Simulation summary

Ga₅AsSb₄ (space group Cm, No. 8)
functional: PET-MAD-S 1.6+D3(BJ) (machine-learned potential)
bulk modulus: 54 GPa

Pd₃Hf (space group Pm-3m, No. 221)
functional: HSE12s
remark: doubtful: the average over energy may be far from the value at the Fermi level itself, and can even change the other way
density of states within about 0.4 eV of the Fermi level: 0.305 states/eV per atom

CdZn₃Se₄ (space group R3m, No. 160), ε_biax = +1.2% in the (11-20) plane
functional: r2SCAN+D3(BJ)
energy relative to the unstrained cell: 2.429 meV/atom
mean in-plane stress, positive in tension: 1.354 GPa

CaMg₂As₂ (space group P-3m1, No. 164), in the unit cell of CaMg₂P₂
functional: r2SCAN meta-GGA
computed band gap: 1.63 eV

NbAl (space group P-6m2, No. 187)
functional: optB88-vdW
density of states within about 0.2 eV of the Fermi level: 0.762 states/eV per atom
mean Fermi velocity: 4.551 10⁵ m/s

Ta4AlGe (space group I422)
functional: r2SCAN meta-GGA
remark: without LO-TO splitting
highest zone-center phonon frequency: 425 cm⁻¹

BaSn₂Ge₂ (space group I4/mmm, No. 139)
functional: HISS+SOC
density of states within about 0.2 eV of the Fermi level: 0.314 states/eV per atom

Ag2CuAsS4 (space group I-42m)
functional: MACE-MPA-0 (machine-learned potential)
lowest optical phonon at the zone centre (negative if imaginary): 46.28 cm⁻¹

MgHg₃S₄ (space group P-4m2, No. 115)
functional: WC
remark: doubtful: the gap is so narrow that the bands may be inverted
mean electron effective mass: 0.04 electron masses

NbZn (space group P4/mmm, No. 123)
functional: r2SCAN meta-GGA
resistivity times mean free path, ρλ (in the basal plane): 8.099 10⁻¹⁶ Ω m²
resistivity times mean free path, ρλ (along c): 24.05 10⁻¹⁶ Ω m²

AgNiCu2 (space group Pmm2)
functional: r2SCAN meta-GGA
density of states within about 0.2 eV of the Fermi level: 0.443 states/eV per atom
mean Fermi velocity: 5.304 10⁵ m/s
Drude plasma energy (mean over directions): 5.632 eV
resistivity times mean free path, ρλ (mean over directions): 10.26 10⁻¹⁶ Ω m²

V₃Cu (space group Cmmm, No. 65)
functional: LDA (VWN)
density of states within about 0.2 eV of the Fermi level: 0.944 states/eV per atom
mean Fermi velocity: 3.187 10⁵ m/s

Nb₂O₅ (space group P2₁/m, No. 11)
functional: r2SCAN+D3(BJ)
formation energy: -2.83 eV per atom
experiment: Nb2O5 (phase not stated): formation enthalpy = -455.2 kcal/mol, or -2.82 eV/atom (298 K, combustion calorimetry)

CaAl₂S₄ (space group I422, No. 97)
functional: mTASK
hole mass (harmonic mean over directions): 1.226 m_e

FeS (space group P63/mmc)
functional: AM05
volume: 11.7 Å³ per atom
experiment: FeS (P-62c): volume = 15.11 Å³/atom (diffraction)

Ti₅S₂Se₆Te₂ (space group P3m1, No. 156)
functional: rVV10
density of states within about 0.4 eV of the Fermi level: 0.482 states/eV per atom
shear modulus (Hill average): 21.10 GPa
Young's modulus (Hill average): 53.05 GPa
elastic constant C11: 101.6 GPa
elastic constant C12: 27.11 GPa
elastic constant C13: 15.43 GPa